DFT results

Crystal	Space group	measured	Functional	Result
BeZn3Te4	P-43m, no. 215	-	r2SCAN+rVV10, harmonic	lowest r2SCAN phonon frequency at zone-boundary points q = G/2 (negative if imaginary) 46 1/cm; r2SCAN maximum zone-center phonon frequency without the nonanalytic correction 419 1/cm; lowest zone-center optical phonon frequency from r2SCAN (imaginary modes shown as negative) 58 1/cm; r2SCAN phonon frequency averaged over all modes 163 1/cm; r2SCAN zero-point vibrational energy 30.4 meV/atom; upper-to-lower edge frequency ratio of the lowest phonon band gap (r2SCAN, 1 if no gap) 1.12
ZnTe	F-43m	highest zone-centre phonon = 176.8 cm⁻¹ (inelastic neutron scattering at room temperature)	r2SCAN+rVV10, harmonic	lowest r2SCAN phonon frequency at zone-boundary points q = G/2 (negative if imaginary) 42 1/cm; r2SCAN maximum zone-center phonon frequency without the nonanalytic correction 181 1/cm; lowest zone-center optical phonon frequency from r2SCAN (imaginary modes shown as negative) 181 1/cm; r2SCAN phonon frequency averaged over all modes 129 1/cm; r2SCAN zero-point vibrational energy 24.0 meV/atom; upper-to-lower edge frequency ratio of the lowest phonon band gap (r2SCAN, 1 if no gap) 1.13
Zn2Te3O8	C2/c, no. 15	-	r2SCAN+rVV10, harmonic	lowest r2SCAN phonon frequency at zone-boundary points q = G/2 (negative if imaginary) 25 1/cm; r2SCAN maximum zone-center phonon frequency without the nonanalytic correction 755 1/cm; lowest zone-center optical phonon frequency from r2SCAN (imaginary modes shown as negative) 50 1/cm; r2SCAN phonon frequency averaged over all modes 333 1/cm; r2SCAN zero-point vibrational energy 61.9 meV/atom; upper-to-lower edge frequency ratio of the lowest phonon band gap (r2SCAN, 1 if no gap) 1.03
PtNaKTe2	Cmc2_1, no. 36	-	r2SCAN+rVV10, harmonic	lowest r2SCAN phonon frequency at zone-boundary points q = G/2 (negative if imaginary) -15 1/cm; r2SCAN maximum zone-center phonon frequency without the nonanalytic correction 190 1/cm; lowest zone-center optical phonon frequency from r2SCAN (imaginary modes shown as negative) -20 1/cm; max. phonon freq. (r2SCAN) 198 1/cm; max. imag. phonon freq. (r2SCAN, listed as negative, 0 if none) -20 1/cm